Calculated properties

RPBE+D3 run on hexagonal LiCdB2 in P-6m2, no. 187, at 6 GPa finished: density of states within about 0.2 eV of the Fermi level = 0.190 states/eV per atom, mean Fermi velocity = 9.618 10⁵ m/s
PBEsol run on HgTe in F-43m (remark: without LO-TO splitting) finished: highest zone-center phonon frequency = 110 cm⁻¹ [experiment: HgTe (zinc blende, F-43m): highest zone-centre phonon 116 cm⁻¹ (film, 1.5 K, resonant Raman scattering)]
PBE+D3(BJ) run on trigonal ordered WS0.5Se1.5 in P3m1, no. 156 finished: volume = 19.2 Å³ per atom
optB88-vdW run on cubic WS3 in Pm-3m, no. 221 finished: volume = 25.7 Å³ per atom
PBEsol run on rhombohedral WNb3 in R-3m, no. 166 finished: theoretical band gap = 0.00 eV
PET-OMAD-S (machine-learned potential) run on hexagonal close-packed Ta finished: lowest optical phonon at the zone centre (negative if imaginary) = 92.92 cm⁻¹
PBE run on trigonal Cd2ZnTe3 in P3m1, no. 156, -3.6% biaxial strain parallel to (0001) finished: lattice constant a = 4.408 Å, lattice constant c = 11.55 Å, density = 5.751 g/cm³, mean distance to the nearest neighbour = 2.737 Å, shortest distance from Cd to its first shell of neighbours = 2.798 Å, longest distance from Cd to its first shell of neighbours = 2.843 Å
PBEsol run on rhombohedral Pb3Zn2S4Se in R3m, no. 160 finished: theoretical band gap = 0.73 eV
PBE run on orthorhombic RuTiO4 in Cmmm, no. 65 finished: lowest optical phonon at the zone centre (negative if imaginary) = -100.2 cm⁻¹
PBEsol run on monoclinic ordered LiTa0.5Nb0.5O3 in C2, no. 5, ε_[001] = -1%, uniaxial (remark: doubtful) finished: hole mass (harmonic mean over directions) = 1.401 m_e
optB88-vdW run on hexagonal ordered TiSi0.5Ge0.5 in P-6m2, no. 187 finished: volume = 17.8 Å³ per atom
LDA run on WC-type MoN, ε_[1-100] = +2%, uniaxial finished: density of states within about 0.2 eV of the Fermi level = 0.531 states/eV per atom, mean Fermi velocity = 6.337 10⁵ m/s, energy relative to the unstrained cell = 6.836 meV/atom, uniaxial stress, positive in tension = 10.92 GPa
PBE run on orthorhombic P2WO6 in Cmce, no. 64 (remark: doubtful: it includes the strain energy of another functional's geometry) finished: formation energy = -1.74 eV per atom
LDA run on tetragonal CuInSi in I4mm, no. 107 finished: formation energy = 0.25 eV per atom
PBE+D3(BJ) run on vulcanite CuTe in Pmmn finished: density of states within about 0.2 eV of the Fermi level = 0.354 states/eV per atom, mean Fermi velocity = 6.964 10⁵ m/s
PBEsol run on tetragonal TiTaRu2 in P4/mmm, no. 123, ε_[001] = -1%, uniaxial finished: density of states within about 0.2 eV of the Fermi level = 0.778 states/eV per atom, mean Fermi velocity = 2.997 10⁵ m/s, energy relative to the unstrained cell = 0.423 meV/atom, uniaxial stress, positive in tension = -0.767 GPa
HSE06@PBE run on Mg2GeSiO6 in R3 finished: theoretical band gap = 6.55 eV
HSE06 run on GaS, 2D form finished: electron affinity = 3.34 eV
PBE run on rhombohedral Cu4SnP10 in R3m, no. 160 finished: theoretical band gap = 0.33 eV
PBE run on PbO, 2D form, uniaxially strained by +2% along a shortest lattice vector finished: ionization potential = 4.53 eV
LDA run on rhombohedral Ni3Se2 in R32, no. 155, -1.5% biaxial strain parallel to (0001) finished: density of states within about 0.2 eV of the Fermi level = 0.404 states/eV per atom, energy relative to the unstrained cell = 5.915 meV/atom, mean in-plane stress, positive in tension = -4.704 GPa
PBEsol run on hexagonal MnTe in P6_3/mmc, no. 194, at 1 GPa finished: change in volume = -2.454 %
PET-OMAD-S (machine-learned potential) run on Sr5Ge3H in I4/mcm (remark: without LO-TO splitting) finished: highest zone-center phonon frequency = 793 cm⁻¹
PBE run on monoclinic InCu7O4 in P2/m, no. 10 (remark: doubtful: the gap is so narrow that the bands may be inverted) finished: hole mass (harmonic mean over directions) = 0.971 m_e